According to r2SCAN, Pd2Al (Pnma, no. 62) has an E_form of -0.8 eV/atom.
Measurements on ZrRh3 (Pm-3m) find a volume of 14.68 Å³/atom (diffraction). According to OFR2, L12 ZrRh3 (Pm-3m, no. 221) has a volume per atom of 15 Å^3/atom.
According to revPBE+D3, URu2Si2 (I4/mmm) has an E_form of -0.7 eV/atom.
In the lab, Tm2CdS4 (Fd-3m) shows a band gap of 2.4 eV (spinel). At the PBE level, spinel Tm2CdS4 (remark: 4f levels left out) shows a theoretical smallest valence-to-conduction band separation at the same k-point of 1.17 eV.
Experimentally, Cu2ZnSnSe4 (I-42m) has a = 5.681, c = 11.34 Å (stannite, 300 K). According to r2SCAN, stannite-type copper zinc tin selenide has a cell parameter along the c axis of 11.411 Å.
When Rb3Sb2Br9 (P-3m1) is measured, the optical gap is 2.48 eV. According to PBE0, Rb3Sb2Br9 (P-3m1, no. 164) (on the r2SCAN+rVV10 structure) has a theoretical smallest valence-to-conduction band separation at the same k-point of 2.96 eV.
At the PBE0 level, zero-dimensional perovskite tetracesium lead hexabromide (R-3c, no. 167) (remark: the highest of several in any direction) shows a ν_LO(Γ) of 124 1/cm.
At the vdW-DF2 level, C14 NbFe2 shows a spin moment of niobium of 0.13 Bohr magnetons and a spin moment of iron of 1.71 Bohr magnetons.
According to BLYP, Rh2FeSn (I4/mmm, no. 139) has an E_form of -0.2 eV/atom.
When NaI (Fm-3m) is measured, the bulk modulus is 15.1 GPa (rocksalt, 293 K). At the r2SCAN level, NaI (sodium iodide) (Fm-3m, no. 225) shows an incompressibility of 17 GPa.
At the HSE06+D3 level, inverse spinel diiron nickel tetraoxide (Imma, no. 74) (remark: D3 may have made this false; the highest of several in any direction) shows a ν_LO(Γ) of 728 1/cm.
As measured, Ti2GeC (P63/mmc) has a bulk modulus of 211 GPa (298 K, compression). According to rev-vdW-DF2, Ti2GeC MAX phase has an incompressibility of 161 GPa.
In experiments on Pb2VO2(SeO3)2Cl (P21), the volume is 15.75 Å³/atom (293 K, diffraction). At the revTPSS level, Pb2VO2(SeO3)2Cl (P2_1, no. 4) shows a volume per atom of 16 Å^3/atom.
In experiments on CaBr2 (Pnnm), a = 6.584, b = 6.871, c = 4.342 Å (diffraction, on the paper's own axes). According to r2SCAN, CaCl2-type CaBr2 (Pnnm) has a unit-cell edge length a of 6.578 Å, a unit-cell parameter b of 6.945 Å and a cell parameter along the c axis of 4.332 Å.
At the r²SCANh level, Th2Se5 (Pbcn, no. 60) (on the r2SCAN structure) shows a theoretical band gap of 1.4 eV.
Measurements on PtS (P42/mmc) find a band gap of 0.64 eV (tetragonal, B17, polycrystal, thermal gap, p-type). According to PBE0, cooperite (platinous sulfide) (on the r2SCAN structure) has a theoretical smallest valence-to-conduction band separation at the same k-point of 2.48 eV.
According to HSEsol, orthorhombic dicalcium germanide has a theoretical band gap of 0.7 eV.
At the PBE level, In4Se3 (tetraindium triselenide) (Pnnm, no. 58) shows a volume per atom of 29 Å^3/atom.
Measurements on TlMnCl3 (Pm-3m) find a = 5.02 Å (G0, cubic perovskite, 330 K). At the LAK level, cubic perovskite thallium manganese trichloride shows a unit-cell edge length a of 5.057 Å.
As measured, Fe7C3 (Pnma) has a volume of 9.31 Å³/atom (diffraction). At the r2SCAN level, o-Fe7C3 (Pnma, no. 62) shows a volume per atom of 9 Å^3/atom.
Measurements on CaZnOS (P63mc) find a band gap of 3.7 eV (hexagonal). According to r²SCAN with spin-orbit coupling, CaZnOS (calcium zinc oxysulfide) (P6_3mc, no. 186) (on the r2SCAN structure) has a theoretical band gap of 3.4 eV.
At the OFR2 level, pyrite-type nickel disulphide (Pa-3, no. 205) shows a G (polycrystalline average) of 64.5 GPa, an isotropic Young's modulus of 160 GPa, a ν (polycrystalline) of 0.236, an elastic stiffness coefficient c11 of 188 GPa, an elastic stiffness coefficient c12 of 57.4 GPa and an elastic stiffness coefficient c13 of 57.4 GPa.
Measurements on Sn (alpha-Sn, diamond structure, Fd-3m) find a highest zone-centre phonon of 197 cm⁻¹ (film, Raman spectroscopy). According to SCAN, alpha-elemental tin (Fd-3m, no. 227) (remark: without LO-TO splitting) has an ω_max(Γ) of 182 1/cm.
When Li2O (Fm-3m) is measured, the Young's modulus is 140 GPa (ceramic), the C11 is 216 GPa and the C12 is 25 GPa. According to r²SCAN+D3, Li2O (Fm-3m) has a G (polycrystalline average) of 81.1 GPa, an isotropic Young's modulus of 188 GPa, a ν (polycrystalline) of 0.160, an elastic stiffness coefficient c11 of 228 GPa, an elastic stiffness coefficient c12 of 24.7 GPa and an elastic stiffness coefficient c13 of 24.7 GPa.